Co2Ta9S6 (P-62m): theory against experiment

Volume. In the lab it is 17.57 Å³/atom (diffraction). Calculations give 17.82 Å³/atom with r²SCAN.